Calculations on In2SbAsSn2S2 (space group Pm) with r²SCAN yield a volume of 29.2 Å³ per atom.
Calculations on monoclinic BaSe₂O₅ (barium diselenite) (space group C2/c, #15) with SevenNet-l3i5+D3(BJ) (machine-learned potential) yield a volume of 16.6 Å³ per atom.
Calculations on orthorhombic Cs₂TaBr₃ClI₂ (space group Fmm2, #42) with MACE-MPA-0 (machine-learned potential) yield a volume of 41.6 Å³ per atom.
Calculations on tetragonal U₂Ir₂In (space group P4/mbm, #127) with CHGNet 0.3.0 (machine-learned potential) yield a volume of 21.0 Å³ per atom.
With HISS, we obtain for orthorhombic Nb₃VMo₂Si₄ (space group Amm2, #38) a volume of 14.5 Å³ per atom.
With PBEsol, we obtain for tetragonal Fe₅Sb₄ (space group I4/m, #87) a volume of 17.1 Å³ per atom.
Calculations on CaSn3GeO9 (space group C2) with PBEsol yield a volume of 14.3 Å³ per atom.
Calculations on orthorhombic Ni₂Co₃Ru₅ (space group Amm2, #38) with PBEsol yield a volume of 11.9 Å³ per atom.
With PBEsol, we obtain for cubic OsGe (space group P2₁3, #198) a volume of 14.6 Å³ per atom.
Calculations on Fr4HgAs2 (space group C2/m) with r²SCAN yield a volume of 50.2 Å³ per atom.
Calculations on tetragonal Nb₄AlB (space group P4/mcc, #124) with MACE-MPA-0 (machine-learned potential) yield a volume of 15.9 Å³ per atom.
With HSE06, we obtain for orthorhombic Sc₂CoAs (space group Amm2, #38) a volume of 17.2 Å³ per atom.
Calculations on SrMoNiP2 (space group I-4m2) with r²SCAN yield a volume of 18.6 Å³ per atom.
Calculations on triclinic Al₂Ga₂SeTe₅ (space group P1, #1) with r²SCAN yield a volume of 31.1 Å³ per atom.
With Stillinger-Weber (force field), we obtain for rhombohedral Zn₅Se₃Te₂ (space group R3m, #160) a volume of 25.1 Å³ per atom.
With PBEsol, we obtain for InTe (space group I4/mcm) a volume of 30.5 Å³ per atom. In the lab, InTe (Fm-3m) shows a volume of 29.22 Å³/atom (diffraction).
With PBEsol, we obtain for HfTaIr6 (space group Fm-3m) a volume of 14.8 Å³ per atom.
With r²SCAN, we obtain for tetragonal Ru₃RhAl₄ (space group P4/mmm, #123) a volume of 13.2 Å³ per atom.
With r²SCAN, we obtain for monoclinic Pb₄Sn₄S₂TeSe₅ (space group Pm, #6) a volume of 28.7 Å³ per atom.
Calculations on monoclinic Cd₃BeS₂Te₂ (space group Pm, #6) with PET-OMAD-S+D3(BJ) (machine-learned potential) yield a volume of 25.3 Å³ per atom.
Calculations on orthorhombic Sc₂Zn₃Ge (space group Fmmm, #69) with vdW-DF-C09 yield a volume of 16.6 Å³ per atom.
With r²SCAN, we obtain for Ti5Nb (space group Amm2) a volume of 17.4 Å³ per atom.
With rSCAN, we obtain for orthorhombic Mg₂Cd₂S₃Se (space group Amm2, #38) a volume of 24.8 Å³ per atom.
With PBEsol, we obtain for orthorhombic BaIrP (space group Cmce, #64) a volume of 24.1 Å³ per atom.
With PBEsol, we obtain for hexagonal KSrSb (space group P6₃/mmc, #194) a volume of 34.0 Å³ per atom.
Calculations on trigonal MgYAu₂Zn₂ (space group P-3m1, #164) with PET-MAD-S 1.6 (machine-learned potential) yield a volume of 18.9 Å³ per atom.
Calculations on tetragonal Ag₂AlBO₄ (space group I-4, #82) with MACE-MPA-0 (machine-learned potential) yield a volume of 11.3 Å³ per atom.
With PET-OMat-S (machine-learned potential), we obtain for chalcopyrite cadmium silicon arsenide a volume of 24.8 Å³ per atom.
Calculations on MgLaPdAg (space group R3m) with PET-OMAD-S (machine-learned potential) yield a volume of 22.5 Å³ per atom.
Calculations on tetragonal Nb₅Mo₄Ru (space group P4/mmm, #123) with r²SCAN yield a volume of 16.5 Å³ per atom.
With rev-vdW-DF2, we obtain for monoclinic HfTi₂S₃Se₃ (space group Cm, #8) a volume of 21.3 Å³ per atom.
Calculations on tetragonal Ir₄Al (space group I4/m, #87) with r²SCAN yield a volume of 14.1 Å³ per atom.